| Crystal | Symmetry | System | Functional | Remark | Result | expt. |
|---|---|---|---|---|---|---|
| GaMg₂AgS₄ | I4̄2m, no. 121 | carriers: holes | HSE06 with spin-orbit coupling where it matters, at 300 K | - | density-of-states mass of the holes in HSE06 5.95 mₑ | - |
| Tb₄TeS₃ | P6₃/mmc, no. 194 | - | r2SCAN+rVV10 | - | ratio of the second-greatest to the greatest of the three principal plasma energies 1; share of sunlight that a flat surface absorbs 36 % | - |
| zircon-type ScAsO₄ | I4₁/amd, no. 141 | - | r2SCAN | - | energy of formation -2.46 eV/atom | - |
| gamma-Y₂Si₂O₇ | - | - | r2SCAN | - | lattice thermal conductivity in its best direction at 300 K by the Boltzmann equation in r2SCAN 6.57 W/(m K) | - |
| ZnMg₃Se₄ | P4̄3m, no. 215 | - | HSE06 | - | net moment 0.00 μB/atom | - |
| huebnerite WMnO₄ | - | - | Boltzmann equation in r2SCAN+rVV10 | without scattering by spins | ratio of the best direction's lattice thermal conductivity to the worst's at 300 K by the Boltzmann equation in r2SCAN 2.07; lattice thermal conductivity in its worst direction at 300 K by the Boltzmann equation in r2SCAN 4.40 W/(m K); mean lattice thermal conductivity at 300 K by the Boltzmann equation in r2SCAN 6.51 W/(m K) | - |
| Ag4(SO4)Te | P213 | - | r2SCAN | - | net moment 0.00 μB/atom | - |
| InTl₃Na₆ | P2₁/m, no. 11 | - | r2SCAN | - | root-mean-square Fermi velocity 4.85 10⁵ m/s; plasma frequency along a 2.34 eV; plasma frequency along b 3.84 eV; plasma frequency along c 2.56 eV | - |
| ZnKP | P6₃/mmc, no. 194 | - | r2SCAN | - | net moment 0.00 μB/atom | - |
| SnW2O8 | P2/c | - | r2SCAN | - | energy of formation -2.12 eV/atom | - |
| Ti₁₂Zr₆O | R3̄m, no. 166 | (112̄0) surface | r2SCAN | - | work function 3.19 eV | - |
| InPt₄Sc₃ | Pmma, no. 51 | (100) surface | r2SCAN | - | surface energy 1.19 J/m2 | - |
| AlCdSbSe | R3m, no. 160 | (112̄0) surface | r2SCAN+rVV10 | - | ionization energy 5.37 eV | - |
| Sr4Rh3C5 | C2/m | - | r2SCAN | - | width of the hyperbolic range of photon energy 0.35 eV; chroma C* 1; lightness L* 67.3; redness a* -1; yellowness b* 1; least plasma energy over polarisations 0.36 eV | - |
| La2W3O12 | C2/c | - | r2SCAN, at 300 K with vibrations | - | volume at 300 K with vibrations by r2SCAN 15.34 Å³ per atom | - |
| AuRhCa₄ | C2/c, no. 15 | - | r2SCAN | - | volume 28.3 Å³/atom | - |
| Mg₂SiO₄ | Pnma, no. 62 | - | a learned potential, Reuss's bound at 300 K, on a structure that the potential relaxed and DFT didn't | - | Reuss bulk modulus at 300 K by a learned potential 125.3 GPa | bulk modulus = 125 GPa (olivine, single crystal, 300 K, high-pressure single-crystal X-ray diffraction) |
| GaZnON | Pmc2₁, no. 26 | - | r2SCAN | - | net moment 0.00 μB/atom | - |
| Ga₄CdAs₄Se | R3m, no. 160 | - | Boltzmann equation in r2SCAN | - | share of the lattice thermal conductivity that is tunnelling between modes at 300 K by the Boltzmann equation in r2SCAN 1.09 %; ratio of the best direction's lattice thermal conductivity to the worst's at 300 K by the Boltzmann equation in r2SCAN 2.46; lattice thermal conductivity in its worst direction at 300 K by the Boltzmann equation in r2SCAN 5.89 W/(m K); mean width of the phonons, as a share of their frequency, at 300 K by the Boltzmann equation in r2SCAN 0.83 %; mean lattice thermal conductivity at 300 K by the Boltzmann equation in r2SCAN 11.64 W/(m K) | - |
| Co₈FeZr₃ | R3m, no. 160 | - | r2SCAN | - | energy of formation -0.18 eV/atom | - |
| Al₂Co₁₅Pr₂ | R3̄m, no. 166 | - | r2SCAN | 4f moments left out | net moment 1.24 μB/atom | - |
| B2 AlSc | Pm3̄m, no. 221 | - | r2SCAN, from the Fermi surface | - | mean plasma frequency 3.67 eV | - |
| CoTe | P6₃/mmc, no. 194 | - | r2SCAN+rVV10 | - | plasma frequency along a 1.99 eV; plasma frequency along b 1.99 eV; plasma frequency along c 2.27 eV; highest plasma frequency of any direction 2.27 eV | - |
| Ti4GeC3 | P63/mmc | (10-11) surface | r2SCAN | - | surface energy 2.26 J/m2 | - |